pyrite-type nickel diphosphide by HSE06 + SOC => undoped carriers of each sign (300 K) 3.6e+19 per cm³, undoped carriers of each sign (600 K) 9.3e+19 per cm³, undoped carriers of each sign (900 K) 1.8e+20 per cm³
In₂CdSiAs₄ (I4̄2m, no. 121) by r²SCAN + SOC (remark: The undoped crystal's own electrons and holes change the coefficient by 10 μV/K or more up to 10¹⁹ per cm³ at 900 K, and the second set's often at heavier doping and lower temperature too. Those values hang on the gap, and on giving electrons and holes the same relaxation time. r2SCAN usually makes a gap too narrow. HSE06 gives these bands a gap of 0.94 eV) => undoped carriers of each sign (600 K) 2.1e+16 per cm³, undoped carriers of each sign (900 K) 3.3e+17 per cm³
AlFeBi₂O₆ (R3, no. 146), calculated at 300 K by r²SCAN+U => median free path (heat carriers) 51 nm, median speed (heat carriers) 2.8 km/s, median lifetime (heat carriers) 14 ps
cristobalite-like germanium diselenide (I4̄2d, no. 122), calculated at 300 K by r²SCAN+rVV10 => cubic forces at classical thermal displacements percent of harmonic 17, four phonon percent of heat carrying phonons scattering 12, tunnelling percent of conductivity 2
Ba₇SnB₆O₁₈ (R3̄, no. 148) by DFT (r2SCAN) => formation energy -2.92 eV per atom
SrNi9P5 (P63/mmc), Sr 3d core level, reference: strontium, in space group 225 by DFT (r2SCAN) => binding energy from the Fermi level 133.37 eV, binding energy shift -0.83 eV, initial state part of the shift -1.25 eV, screening part of the shift 0.42 eV
PdBaTeO₆ (P312, no. 149) by DFT (r2SCAN) => elastic constant (C11) 194 GPa, elastic constant (C12) 97.4 GPa, elastic constant (C13) 58.9 GPa, elastic constant (C33) 123 GPa, elastic constant (C44) 36.6 GPa, elastic constant (C15) -14.5 GPa
InPt₂Ti₂Sb (I4̄2d, no. 122), calculated at 300 K by DFT (r2SCAN) => frequency below which heat is carried in 100 nm grains (50%) 66 cm-1, frequency below which heat is carried in 100 nm grains (90%) 149 cm-1
orthoferrite FeEuO₃ by PBEsol+U (remark: without LO-TO splitting) => highest zone-center phonon frequency 624 cm⁻¹ [experiment: highest zone-centre phonon = 638.1 cm⁻¹ (powder, 80 K, Raman)]
C₁₆H₂₀FeN₁₄S₂ (P1̄, no. 2), hole carriers by HSE06 + SOC (remark: The holes are so heavy that they may hop rather than move in bands, which the calculation assumes) => Seebeck coefficient at 600 K (doping 1e+18 per cm³) 758 μV/K, Seebeck coefficient at 600 K (doping 1e+19 per cm³) 559 μV/K, Seebeck coefficient at 600 K (doping 1e+20 per cm³) 360 μV/K, Seebeck coefficient at 600 K (doping 1e+21 per cm³) 156 μV/K
Mg14MnVO16 (P4/mmm) by r²SCAN+U => highest phonon frequency 688 cm-1, highest longitudinal phonon frequency at gamma 686 cm-1, mean phonon frequency 387 cm-1, Debye temperature of the mean phonon frequency 741 K, widest phonon gap 0 cm-1, zero point energy 71.9 meV/atom
FeF₄ (iron tetrafluoride) (P2₁/c, no. 14) by r²SCAN+U+rVV10 => vibrational free energy (50 K) 58 meV/atom, vibrational free energy (100 K) 56 meV/atom, vibrational free energy (200 K) 45 meV/atom, vibrational free energy (298 K) 25 meV/atom, vibrational free energy (600 K) -73 meV/atom, vibrational free energy (1000 K) -259 meV/atom